We ran PBEsol on wurtzite MgTe in P63mc (+3% biaxial strain in the (10-10) plane) and found that its conduction-band effective mass is 0.16 m₀.

When corundum-type Ti$_{2}$O$_{3}$ in R$\bar{3}$c (-0.5% (10$\bar{1}$0) biaxial strain) is calculated with LDA, the volume per atom is 10 Å3/atom. Experimentally, unstrained Ti2O3 (R-3c) has a volume of 10.44 Å³/atom (diffraction).

When the chromium molybdenum nitride CrMoN$_{2}$ in P$\bar{3}$m1 is calculated with MACE-MPA-0 (machine-learned potential), the lowest optical phonon frequency at Γ (imaginary shown as negative) is 171.1 cm^-1.

When the molybdenum aluminum nitride MoAlN$_{2}$ in P4/mmm is calculated with PBE (remark: without LO-TO splitting), the highest phonon wavenumber at q = 0 (without LO–TO splitting) is 518 cm^-1.

We ran PBE on the hafnium platinum silicide HfPtSi in F$\bar{4}$3m (-1% (110) biaxial strain) and found that its volume per atom is 19 Å3/atom. When unstrained HfPtSi (Pnma) is measured, the volume is 15.91 Å³/atom (diffraction).

When ZnGePSb in Pmm2 is calculated with PBEsol, the density of electronic states g(E) within roughly 0.2 eV on either side of the Fermi level is 0.177 states/eV per atom and the average Fermi velocity is 3.578 10⁵ m/s.

We ran r2SCAN on CaNi$_{2}$ intermetallic in Fd$\bar{3}$m (in the unit cell of CaPd$_{2}$) and found that its magnetization M is 0.2 μB per atom.

We ran PBE on the yttrium gallium aluminum nitride Y$_{3}$Ga$_{2}$AlN$_{6}$ in Cm and found that its hole effective mass m$_{h}$* harmonically averaged over directions is 2.240 m₀.

We ran rev-vdW-DF2 on WAsBr in P$\bar{6}$m2 and found that its enthalpy of formation is 0.2 eV per atom.

We ran PBE on fcc Ni ((001)-layered antiferromagnetic order) (remark: doubtful) and found that its density of electronic states g(E) within roughly 0.4 eV on either side of the Fermi level is 2.058 states/eV per atom.

We ran PBE on the copper tin antimonide Cu$_{6}$SnSb in Pmm2 and found that its density of electronic states g(E) within roughly 0.2 eV on either side of the Fermi level is 0.221 states/eV per atom.

When ThRh$_{2}$ intermetallic in Fd$\bar{3}$m is calculated with PBEsol, the density of electronic states g(E) within roughly 0.2 eV on either side of the Fermi level is 0.919 states/eV per atom, the G$_{H}$ is 56.82 GPa, the VRH Young's modulus is 154.5 GPa, the elastic stiffness c11 is 229.1 GPa, the elastic stiffness c12 is 160.8 GPa and the elastic stiffness c44 is 79.87 GPa.

When h-ScN is calculated with PBEsol, the computed energy gap is 0.3 eV. When ScN (Fm-3m) is measured, the band gap is 0.9 eV.

When a sheet of InGaTe3 is calculated with r2SCAN (remark: doubtful), the electron affinity (EA) is 5.1 eV.

When CsSb2Se6 in Fd-3m is calculated with LAK, the density of electronic states g(E) within roughly 0.4 eV on either side of the Fermi level is 0.453 states/eV per atom.

We ran PBEsol on theta-TaN in P-6m2 (+1.2% uniaxial strain along [0001]) (remark: without LO-TO splitting) and found that its highest phonon wavenumber at q = 0 (without LO–TO splitting) is 537 cm^-1.